Calculated properties

AM05+U+SOC predicts that orthorhombic Pt3CoO6 [Cmmm] (at 2 GPa) (remark: not the ground state) has a largest on-site spin moment of 2.773 μB and a maximum on-site orbital magnetic moment (absolute value) of 0.254 μB.
r²SCAN predicts that Ba2Sr2CuPdO4Se2 [I-4m2] (remark: doubtful: the cell and its end members may not have kept one structure) has a mixing energy relative to BaSrCuO2Se and BaSrPdO2Se in the I4/mmm structure of -1.839 meV per atom.
r²SCAN gives Ga5N3As2 [R3m] a lattice constant a of 3.499 Å, a c lattice constant of 43.76 Å, a mass density of 5.804 g/cm3, an average nearest-neighbor distance ⟨dNN⟩ of 2.067 Å, a shortest N nearest-neighbour distance of 1.929 Å and a d_max from N to its first coordination shell of 2.098 Å.
r²SCAN predicts that tetragonal ordered HgSe0.5Te0.5 [I-42d] (remark: doubtful: two programs disagree under PBEsol) has an average nearest-neighbor distance ⟨dNN⟩ of 2.728 Å and a c lattice constant of 12.75 Å.
vdW-DF3-opt2 gives ZnMoO4 [P2/c] a volume per atom of 11.0 Å3/atom. When ZnMoO4 (P-1) is measured, the volume is 14.27 Å³/atom (diffraction).
PET-OMat-S (machine-learned potential) gives tetragonal AlNiSc2 [P4/mmm] a volume per atom of 17.7 Å3/atom.
PBEsol predicts that rhombohedral SnLa2PbO6 [R3] has a conduction-band effective mass of 1.59 m₀.
r²SCAN gives chalcopyrite-type CuPN2 a lowest q = 0 optical phonon frequency ν_opt (minus sign if imaginary) of 121.0 1/cm and a c-axis lattice thermal conductivity at 300 K of 18.97 W m-1 K-1.
EAM (force field) predicts that tetragonal AlAg8 [I4/mmm] (-1.5% biaxial strain in the (110) plane) has a strain energy per atom of 2.086 meV per atom and a mean in-plane stress σ∥ (positive = tensile) of -1.368 GPa.
HSE06 gives Ir2CuPtAl4 [C222] a calculated bandgap energy of 0.00 eV.
r²SCAN predicts that tetragonal HgBeS2 [P-4m2] (remark: doubtful: two programs disagree under PBEsol) has a c-axis lattice thermal conductivity at 300 K of 1.658 W m-1 K-1.
r²SCAN gives Sn3Ge8Pb [P3m1] a lowest q = 0 optical phonon frequency ν_opt (minus sign if imaginary) of 27.54 1/cm.
HSE06+D3 predicts that HP1-silicon disulfide (+2.4% uniaxial strain along [010], other dimensions held) has a lowest q = 0 optical phonon frequency ν_opt (minus sign if imaginary) of 75.25 1/cm.
WC predicts that famatinite-type In0.75Ga0.25As has a volume per atom of 27.3 Å3/atom.
PBEsol predicts that W2IrNi [Pmm2] has a volume per atom of 13.9 Å3/atom.
r2SCAN+rVV10 gives NbWAl [Imma] a calculated bandgap energy of 0.00 eV.